DFT results

DFT-PBEsol run on Sc4SbTe3 in Pmm2 finished: atomic volume = 24.8 Å^3/atom
PET-MAD-S 1.6 (machine-learned potential) run on SrMgGaGe2 in I-4m2 finished: atomic volume = 22.4 Å^3/atom
DFT-PBEsol run on Ba3Pd7In2 in C2/m (remark: doubtful: it relaxed to a cell whose proportions differ from the given one's by over 8%) finished: atomic volume = 21.1 Å^3/atom
r²SCAN+D4 run on La8P4Se2S in C2/m finished: atomic volume = 29.0 Å^3/atom
DFT-PBEsol run on LiCuIn4P2S4 in Pmn2_1 finished: atomic volume = 22.7 Å^3/atom
DFT-PBEsol run on SnPtO4 in Cmmm finished: atomic volume = 11.5 Å^3/atom
DFT-PBEsol run on Y8FeSb3TeSe3 in C2/m finished: atomic volume = 25.9 Å^3/atom
PET-MAD-S 1.6 (machine-learned potential) run on Cs2BaI4 in C2/m finished: atomic volume = 52.3 Å^3/atom
GAM run on Na2PtS2 in Immm finished: atomic volume = 20.7 Å^3/atom
MACE-MPA-0 (machine-learned potential) run on Ga2SiSe in I-42d finished: atomic volume = 23.6 Å^3/atom
MACE-MPA-0 (machine-learned potential) run on Ba4SbTe2Cl in I4/mmm finished: atomic volume = 43.1 Å^3/atom
DFT-PBEsol run on Ni3CuAl2 in P4/mmm finished: atomic volume = 11.4 Å^3/atom
PET-MAD-S 1.6+D3(BJ) (machine-learned potential) run on Cs2GaH4Cl in P4/mmm finished: atomic volume = 26.9 Å^3/atom
DFT (r2SCAN) run on La3Cu in Pnma finished: atomic volume = 31.5 Å^3/atom
rev-vdW-DF2 run on OsHBrCl5 in Cm finished: atomic volume = 23.6 Å^3/atom
hybrid DFT (HSE06) run on K6O2Se in P-31m finished: atomic volume = 32.3 Å^3/atom
DFT-PBEsol run on SrAg2S2 in P-3m1 finished: atomic volume = 21.3 Å^3/atom
DFT-PBEsol run on ordered AgCNTe0.25S0.75 in Pm finished: atomic volume = 21.2 Å^3/atom
optB88-vdW run on NbZn in P4/nmm finished: atomic volume = 16.9 Å^3/atom
DFT (r2SCAN) run on Fe2Pt2Ni7 in C2/m finished: atomic volume = 11.8 Å^3/atom
hybrid DFT (HSE06) run on Y2SiGeO7 in P43 finished: atomic volume = 12.6 Å^3/atom
DFT-PBEsol run on antiperovskite Cr3NAs (remark: doubtful) finished: atomic volume = 10.9 Å^3/atom; vs observed: volume = 11.59 Å³/atom (diffraction)
DFT (LDA) run on TiSn2S6 in P-31m (remark: doubtful: it relaxed to a cell whose proportions differ from the given one's by over 8%) finished: atomic volume = 20.5 Å^3/atom
HISS run on Li2WPd9 in P4/mmm finished: atomic volume = 14.7 Å^3/atom